{"formula": "Sr2CaPd3Si6", "sg": "C2/m", "xc": "PBEsol", "calculated electronic band gap [eV]": 0.0}
{"formula": "Sr2ScAlO6", "sg": "Fm-3m", "xc": "HSE06", "DOS within ~0.2 eV of EF [states/eV per atom]": 0.419}
{"formula": "Rb2PdSeS", "sg": "C2/m", "xc": "LDA", "formation energy from the elements [eV per atom]": -1.0}
{"formula": "ZnO", "sg": "P42/mnm", "xc": "r2SCAN", "average volume per atom [Å³ per atom]": 12, "observed": "ZnO (P63mc): volume 11.90 Å³/atom (293 K, diffraction)"}